Computed values

| compound | symmetry | case | functional | remark | result | measured |
|---|---|---|---|---|---|---|
| Na2S | Fm-3m | - | PBE+D3(BJ) | without LO-TO splitting | top zone-centre optical mode 221 cm⁻¹ | - |
| WSe2 (tungsten(IV) selenide) | - | isolated sheet, on the lattice of TiSe2 | HSE06 | doubtful: the run may have ended in a false, metastable or unconverged electronic or spin state | calculated electronic band gap 0.0 eV | - |
| B4PN3 | #215 | - | GGA-PBEsol | - | conduction-band effective mass 0.39 m_e | - |
| B2NAs | #187 | - | LDA | without LO-TO splitting | top zone-centre optical mode 1228 cm⁻¹ | - |
| Mo2V2S7Se | #6 | -3% uniaxial strain along [001], other dimensions held | r²SCAN+rVV10 | - | density of electronic states g(E) within roughly 0.4 eV on either side of the Fermi level 0.190 states/eV per atom; electron spin polarization in an energy window around EF -43.12 %; max. atomic spin moment ms 0.923 μ_B | - |
| CsAlSiO4 | #173 | - | GGA-PBE | - | volume per atom 17 Å^3/atom | CsAlSiO4 (Pna21): volume 16.22 Å³/atom (diffraction) |
| enargite (Cu3AsS4) | - | +0.5% biaxial strain in the (001) plane | PET-OMat-S (machine-learned potential) | - | E_strained − E_unstrained 0.450 meV per atom; mean in-plane stress σ∥ (positive = tensile) 0.774 GPa | - |
| YSbTe4 | #187 | at 3 GPa | r²SCAN | - | density of electronic states g(E) within roughly 0.2 eV on either side of the Fermi level 0.566 states/eV per atom | - |
| RuSTe | #8 | +2% biaxial strain in the (001) plane | SevenNet-l3i5 (machine-learned potential) | - | volume per atom 21 Å^3/atom | - |
| Ga5AlNAs5 | #6 | - | GFN1-xTB (tight binding) | - | lowest optical-branch frequency at the BZ center (negative for an imaginary mode) 41.80 cm⁻¹ | - |
| SnC7 | R3 | - | r²SCAN | - | calculated minimum direct band gap 1.176 eV | - |
| 4H-SiC | P63mc | +2.25% biaxial strain in the (0001) plane | HSE06@PBE | - | calculated electronic band gap 3.0 eV | unstrained SiC (4H, P63mc): band gap 3.25 eV (indirect) |
| NbWS4 | Cm | -1.2% biaxial strain in the (100) plane | PBE+D3(BJ) | - | lattice constant a 11.95 Å; cell parameter along the b axis 3.191 Å; cell parameter along the c axis 5.542 Å; crystal density 6.442 g cm⁻³; ⟨dNN⟩ 2.411 Å; shortest bond length from S to its first coordination sphere 2.402 Å | - |
| AuCuSn2 | #12 | -3% uniaxial strain along [001] | PET-OMAD-S (machine-learned potential) | - | E_strained − E_unstrained 7.087 meV per atom; σ (uniaxial, tension positive) -3.996 GPa | - |
| AlSn | #187 | - | r²SCAN | - | density of electronic states g(E) within roughly 0.2 eV on either side of the Fermi level 0.374 states/eV per atom | - |
| TiV4Si3 | I4/mcm | -3% biaxial strain in the (001) plane | r²SCAN | - | E_strained − E_unstrained 34.28 meV per atom; mean in-plane stress σ∥ (positive = tensile) -13.71 GPa | - |
| IrPt3Si4 | #6 | +3% shear strain between [001] and [010] | GGA-PBE | - | density of electronic states g(E) within roughly 0.2 eV on either side of the Fermi level 0.247 states/eV per atom; E_strained − E_unstrained 4.355 meV per atom; τ 3.062 GPa | - |
| Rb4SnO4 | P-1 | - | PBEsol0 | - | calculated electronic band gap 4.3 eV | - |
| In3P2As | #119 | - | MACE-MPA-0+D3(BJ) (machine-learned potential) | without LO-TO splitting | top zone-centre optical mode 323 cm⁻¹ | - |
| zinc-blende manganese mononitride | #216 | -1% biaxial strain in the (110) plane | PET-OMat-S (machine-learned potential) | without LO-TO splitting | top zone-centre optical mode 560 cm⁻¹ | - |
| Co3PtSi4 | R3 | - | SevenNet-l3i5 (machine-learned potential) | - | volume per atom 12 Å^3/atom | - |
| SrCaPt10 | #191 | - | PET-MAD-S 1.6 (machine-learned potential) | - | VRH shear modulus G 75.10 GPa; modulus of elasticity (Hill average) 195.9 GPa; elastic modulus C11 240.1 GPa; elastic modulus C12 103.2 GPa; elastic modulus C13 122.5 GPa; elastic modulus C33 355.6 GPa | - |
| Pb5GeSi2 | #8 | - | r²SCAN | - | average Pb-site bond length (4 nearest neighbors) 2.823 Å | - |
| Be2AlN2Cl | #187 | - | GGA-PBEsol | - | calculated minimum direct band gap 1.961 eV | - |
| Al8C3Sn3 | #12 | at 7.5 GPa | GGA-PBE | - | density of electronic states g(E) within roughly 0.4 eV on either side of the Fermi level 0.251 states/eV per atom | - |
| C15b MgCu4Sn | - | +1% uniaxial strain along [110] | PET-OMat-S (machine-learned potential) | - | E_strained − E_unstrained 0.633 meV per atom; σ (uniaxial, tension positive) 1.373 GPa | - |
| Ba2STe | #166 | -0.75% biaxial strain in the (0001) plane | PBEsol+D3 | - | E_strained − E_unstrained 0.788 meV per atom; mean in-plane stress σ∥ (positive = tensile) -0.430 GPa | - |
| CaF2-type cobalt disilicide | - | +0.8% biaxial strain in the (001) plane | GGA-PBEsol | - | density of electronic states g(E) within roughly 0.2 eV on either side of the Fermi level 0.342 states/eV per atom; average band velocity magnitude at EF 7.440 10⁵ m/s; E_strained − E_unstrained 1.059 meV per atom; mean in-plane stress σ∥ (positive = tensile) 1.703 GPa | - |
| CsCl-type InSe | Pm-3m | - | GGA-PBEsol | - | E_f -0.2 eV per atom | InSe (rhombohedral, R3m): formation enthalpy -118 kJ/mol (298 K) |
| wurtzite GaP | P63mc | - | GFN1-xTB (tight binding) | - | VRH shear modulus G 38.60 GPa; modulus of elasticity (Hill average) 97.64 GPa; elastic modulus C11 125.1 GPa; elastic modulus C12 47.27 GPa; elastic modulus C13 32.74 GPa; elastic modulus C33 146.7 GPa | GaP (F-43m): shear modulus 55.3 GPa (isotropic average of measured elastic constants), Young's modulus 140 GPa |
| Al2PAs | #115 | - | PET-OMat-S (machine-learned potential) | - | lowest optical-branch frequency at the BZ center (negative for an imaginary mode) 117.3 cm⁻¹ | - |
| double perovskite MgPb2TeO6 | #225 | - | LDA | - | calculated minimum direct band gap 2.067 eV | - |